Simulation summary

| compound | space group | case | theory | result | lab value |
|---|---|---|---|---|---|
| KAl3(SO4)2(OH)6 | R-3m | - | r2SCAN | elastic constant C33 69.7 GPa; elastic constant C44 44.2 GPa; elastic constant C66 71.1 GPa | - |
| B1 lanthanum monosulfide | - | - | B3LYP | formation energy -2.35 eV/atom | formation enthalpy = -456 kJ/mol, or -2.363 eV/atom (298 K) |
| alpha-SnSe | Pnma | - | LDA | elastic constant C33 50.9 GPa; elastic constant C44 48.1 GPa; elastic constant C66 18.9 GPa | - |
| Li2ZnGe | F-43m | on the r2SCAN structure | an optimally tuned hybrid with spin-orbit coupling | theoretical least direct gap 0.94 eV | - |
| C14 Laves phase TiCr2 | - | - | RPBE | formation energy -0.08 eV/atom | - |
| Ga4SnS7 (gallium tin sulfide) | Pc | - | HSEsol | volume 22.8 Å³/atom | volume = 22.91 Å³/atom (293 K, diffraction) |
| Mg3Al2Si3O12 | Ia-3d | - | r²SCAN+rVV10 | bulk modulus 179 GPa | bulk modulus = 179 GPa (garnet, 300 K, natural sample, K' fixed at 4, high-pressure compression) |
| NbS2Cl2 | C2/m | - | r²SCAN-L | formation energy -1.20 eV/atom | - |
| Fe2BP3O12 | P6_3/m | - | r²SCAN0 | formation energy -2.42 eV/atom | - |
| K3Nb2AsSe11 | Cc | structure relaxed with r2SCAN+rVV10 | LC-ωPBE | theoretical band gap 6.51 eV | - |
| CeIn3 intermetallic | Pm-3m | - | AM05 | spin moment of Ce 0.63 μB | ordered moment = 0.6 μB (for Ce, neutron scattering) |
| KVO3 | Pbcm | - | r²SCAN+rVV10 | volume 15.2 Å³/atom | volume = 15.87 Å³/atom (diffraction) |